Crystal & Space group & Method & Remark & Result & experiment \\
\hline
LaTi2O5F & P1 & PBEsol & - & calculated minimum direct energy gap 3.28 eV & - \\
tetragonal CuInBr$_{4}$ & P$\bar{4}$2c, no. 112 & HSE06 & - & calculated minimum direct energy gap 2.57 eV & - \\
monoclinic Sr$_{2}$SnB$_{6}$S$_{12}$ & Cc, no. 9 & HSE06 & - & calculated minimum direct energy gap 3.04 eV; calculated band gap including spin-orbit coupling 3.00 eV & - \\
monoclinic Cs$_{4}$OCl$_{2}$ & C2/m, no. 12 & HSE06 & - & calculated minimum direct energy gap 3.13 eV & - \\
triclinic Ni$_{2}$P$_{3}$S & P$\bar{1}$, no. 2 & HSE06 & - & calculated minimum direct energy gap 1.50 eV & - \\
cubic KClO$_{4}$ & - & HSE06 & - & calculated minimum direct energy gap 7.22 eV & KClO4 (Pnma): band gap = 6.0 eV (approximate value) \\
CsPb2F5 & I4/mmm & r2SCAN+rVV10 & - & calculated minimum direct energy gap 4.07 eV & - \\
hexagonal SrCuAs & P6$_{3}$/mmc, no. 194 & HSE06 & - & calculated minimum direct energy gap 0.94 eV; ρ$_{calc}$ 5.55 g cm⁻³; E$_{hull}$ (compound itself excluded from the hull) -138 meV per atom & - \\
tetragonal Li$_{5}$InO$_{4}$ & I$\bar{4}$2m, no. 121 & HSE06 & - & calculated minimum direct energy gap 4.58 eV & - \\
tetragonal NaVN$_{2}$ & P4/nmm, no. 129 & HSE06 & - & calculated minimum direct energy gap 0.82 eV & - \\
monoclinic HgV$_{2}$O$_{6}$ & C2/m, no. 12 & HSE06 & - & calculated minimum direct energy gap 3.30 eV & - \\
trigonal Sc$_{2}$CBr$_{2}$ & P$\bar{3}$m1, no. 164 & HSE06 & - & calculated minimum direct energy gap 2.02 eV & - \\
monoclinic KAcSn$_{2}$O$_{6}$ & Cm, no. 8 & HSE06 & - & calculated minimum direct energy gap 3.14 eV & - \\
rhombohedral LiMgF$_{3}$ & R3c, no. 161 & HSE06 & - & calculated minimum direct energy gap 10.12 eV & - \\
ZnAlSbSe & Pmm2 & HSE06 & - & calculated minimum direct energy gap 0.83 eV & - \\
trigonal InPbPSe & P3m1, no. 156 & HSE06 & - & calculated minimum direct energy gap 0.95 eV & - \\
trigonal Ag$_{2}$MgTe$_{2}$ & P$\bar{3}$m1, no. 164 & HSE06 & - & calculated minimum direct energy gap 1.45 eV & - \\
triclinic Li$_{3}$Sc(BO$_{3}$)$_{2}$ & P1, no. 1 & HSE06 & - & calculated minimum direct energy gap 6.80 eV; ρ$_{calc}$ 2.70 g cm⁻³ & - \\
RbGeCl3 & P-3m1 & HSE06 & - & calculated minimum direct energy gap 4.94 eV & RbGeCl3 (P21/m): optical gap = 3.9 eV (powder, UV-visible absorption edge) \\
Cs2MgMnCl6 & Fm-3m & r2SCAN+rVV10 & - & calculated minimum direct energy gap 3.69 eV & - \\
triclinic PdZrCl$_{6}$ & P$\bar{1}$, no. 2 & HSE06+D3 & - & calculated minimum direct energy gap 2.59 eV; ρ$_{calc}$ 3.48 g cm⁻³ & - \\
orthorhombic Rb$_{2}$Hg$_{3}$S$_{4}$ & Ibam, no. 72 & HSE06 & - & calculated minimum direct energy gap 2.78 eV & - \\
RbBF4 & I41/amd & HSE06 & - & calculated minimum direct energy gap 10.23 eV & - \\
trigonal Si$_{2}$HI & P3m1, no. 156 & HSE06 & - & calculated minimum direct energy gap 2.00 eV; calculated band gap including spin-orbit coupling 1.56 eV & - \\
rhombohedral AcScO$_{3}$ & R3m, no. 160 & r2SCAN+rVV10 & - & calculated minimum direct energy gap 3.76 eV & - \\
tetragonal SrZnPF & P4/nmm, no. 129 & HSE06 & - & calculated minimum direct energy gap 1.72 eV; ρ$_{calc}$ 4.58 g cm⁻³; E$_{hull}$ (compound itself excluded from the hull) 6 meV per atom & - \\
KCdZn3P3 & R3m & HSE06 & - & calculated minimum direct energy gap 0.59 eV & - \\
triclinic Nd$_{6}$Ti$_{8}$O$_{25}$ & P$\bar{1}$, no. 2 & HSE06 & 4f levels left out & calculated minimum direct energy gap 3.91 eV & - \\
γ-CuBr & - & HSE06 & - & calculated minimum direct energy gap 2.20 eV & band gap = 2.94 eV (cubic, 293 K) \\
Cd(SCN)2 & Pm & HSE06 & - & calculated minimum direct energy gap 4.15 eV & - \\
AuVO3 & C2/m & HSE06 & - & calculated minimum direct energy gap 1.67 eV & - \\
tetragonal KNa$_{2}$VO$_{4}$ & I$\bar{4}$2m, no. 121 & r²SCAN & - & calculated minimum direct energy gap 4.32 eV & - \\